1. MoIr₂Cu (space group P4/mmm, No. 123): DFT-PBEsol elastic-constant Debye temperature T_D 397.2 K
2. omega-Nb (space group P6/mmm), +1.5% uniaxial strain along [1-100]: DFT-HSE06 calculated bandgap 0.00 eV [experimental value: unstrained Nb (phase not stated): band gap 0 eV (a metal, no gap)]
3. Al2In2NP3 (space group Cm): SOGGA E_f -0.25 eV per atom
4. BaZnAl₃ (space group I4̄m2, No. 119): DFT-PBEsol (remark: without LO-TO splitting) maximum zone-center phonon frequency (no LO-TO splitting) 311 1/cm
5. SeTe₂ (space group P1, No. 1), +1% biaxial strain in the (001) plane: HSE06+D3 calculated bandgap 1.16 eV
6. CaHN (space group Pnma, No. 62): DFT-r2SCAN hole conductivity effective mass (directional harmonic mean) 0.669 m₀
7. Y8Ru2CoNi (space group P422): WC calculated bandgap 0.00 eV
8. ordered Co₂Si₀.₂₅Ge₀.₇₅ (space group Pm3̄m, No. 221): DFT-PBEsol DOS within ~0.4 eV of E_F 1.565 states/eV per atom, largest normal-mode wavenumber at the simulation cell's Brillouin-zone center 420.0 1/cm, E_mix (ref. Co₂Si and Co₂Ge, both Fm3̄m) -0.751 meV atom⁻¹
9. Re₂S₂SeTe (space group P3m1, No. 156): r2SCAN+rVV10 cell volume per atom 19.5 Å³ per atom
10. Sc₃ZrAs₂ (space group P4̄m2, No. 115), on the lattice of Sc3ZrSb2: DFT-r2SCAN ab-plane electron-phonon resistivity at 300 K 67.93 μΩ cm, phonon contribution to the c-axis resistivity at 300 K 234.3 μΩ cm, EPC constant λ 0.500, electronic mean free path at T = 300 K 2.739 nm
11. Sr₆ZrSe₈ (space group Fm3̄m, No. 225): DFT-PBEsol bulk modulus K 41 GPa
12. HfZrTi2Ta4Ge4 (space group Amm2), at 4 GPa: DFT-HSE06 cell volume per atom 17.3 Å³ per atom
13. WTa (space group Fd-3m), on the lattice of WMo: DFT-PBEsol DOS within ~0.2 eV of E_F 0.622 states/eV per atom, directionally averaged bare plasma frequency 8.627 eV, ρ_0λ averaged over transport directions 6.038 10⁻¹⁶ Ω m²
14. Al2PAs (space group P-4m2), -3% biaxial strain in the (110) plane: DFT-PBEsol E(ε) − E(0) 15.20 meV atom⁻¹, mean in-plane stress (negative in compression) -3.862 GPa
15. Ca₂GeO₄ (space group Ama2, No. 40): DFT-PBEsol m_e* 0.42 m₀
16. gamma-CuTi-type TiAg, +0.8% uniaxial strain along [110]: MACE-MPA-0 (machine-learned potential) E(ε) − E(0) 0.178 meV atom⁻¹, uniaxial normal stress (compression negative) 0.421 GPa
17. BaMnSn (space group P4/nmm): rev-vdW-DF2 highest spin magnetic moment among all atomic sites 3.780 μ_B
18. Mg₃Hf₄Zr₂ (space group P1̄, No. 2): DFT (LDA) (remark: doubtful: it includes the strain energy of another functional's geometry) E_f 0.06 eV per atom
19. Pb2NH (space group P-3m1): r2SCAN+D3(BJ) E_f 0.49 eV per atom
20. TiVSi₂ (space group P2/m, No. 10): DFT-PBEsol cell volume per atom 13.4 Å³ per atom
21. Ge (space group Cmcm): PET-MAD-S 1.6 (machine-learned potential) cell volume per atom 23.0 Å³ per atom [experimental value: Ge (Fd-3m): volume 22.64 Å³/atom (298 K, diffraction)]
22. MgZnIn₄O₈ (space group F4̄3m, No. 216), -0.75% uniaxial strain along [111]: DFT-HSE06 calculated minimum direct energy gap 3.257 eV
23. Zr₂Ti₂PbGa (space group I4mm, No. 107): vdW-DF-C09 magnetic moment 0.21 μB per atom
24. HfPtZn₄ (space group P6/mmm, No. 191): DFT-PBEsol DOS within ~0.2 eV of E_F 0.263 states/eV per atom, G_VRH 61.57 GPa, Hill Young's modulus E_H 161.8 GPa, elastic stiffness constant C11 242.4 GPa, elastic stiffness constant C12 93.71 GPa, elastic stiffness constant C13 98.38 GPa